Calculated properties

| crystal | symmetry | case | method | average volume per atom [Å3/atom] | experiment |
|---|---|---|---|---|---|
| iridium cobalt nickel silicide (IrCoNiSi$_{6}$) | I4mm | 6 GPa | SevenNet-0 (machine-learned potential) | 13 | - |
| Pu2C3-type La$_{2}$C$_{3}$ | - | - | DFT (PBEsol) | 16 | volume 17.14 Å³/atom (diffraction) |
| strontium manganese iron oxide (Sr$_{2}$MnFeO$_{6}$) | P4/mmm | - | PW91 | 11 | - |
| AlBN$_{2}$ | P3m1 | - | PET-OMat-S (machine-learned potential) | 8 | - |
| lithium silver nickel oxide (Li$_{2}$AgNiO$_{3}$) | Pm | - | PBE+U | 11 | - |
| intermetallic AgNi$_{2}$Sn | Fm$\bar{3}$m | - | DFT (PBE) | 15 | - |
| strontium tin oxide (SrSnO$_{3}$) | Imma | (001)-plane biaxial strain: -0.75% | MACE-MPA-0+D3(BJ) (machine-learned potential) | 13 | unstrained SrSnO3 (Pnma): volume 13.13 Å³/atom (diffraction) |
| cubic perovskite AlLaO$_{3}$ | - | +1.5% strain applied along the [110] axis | MACE-MPA-0 (machine-learned potential) | 11 | unstrained AlLaO3 (Pm-3m): volume 11.08 Å³/atom (diffraction) |
| ZrGe$_{3}$O$_{8}$ | C222 | - | MACE-MPA-0 (machine-learned potential) | 12 | - |
| hafnium titanium vanadium nitride (HfTiVN$_{3}$) | P3m1 | - | DFT (PBE) | 10 | - |
| copper indium gallium sulfide (Cu$_{2}$InGaS$_{4}$) | I$\bar{4}$ | (001)-plane biaxial strain: -1.5% | DFT (PBE) | 20 | - |
| bismuth iron aluminum oxide (Bi$_{2}$FeAlO$_{6}$) | C2/m | - | DFT (PBEsol) | 11 | - |
| intermetallic La$_{3}$Al | Pm$\bar{3}$m | - | DFT (PBE) | 31 | - |
| GeSiO4 | Pmn21 | +2.4% biaxial strain in the (001) plane | DFT (PBEsol) | 9 | - |
| strontium magnesium selenide (SrMgSe$_{2}$) | R$\bar{3}$m | - | PBEsol+D3 | 24 | - |
| InN | P-6m2 | - | PET-OMat-S (machine-learned potential) | 14 | InN (P63mc): volume 15.39 Å³/atom (diffraction) |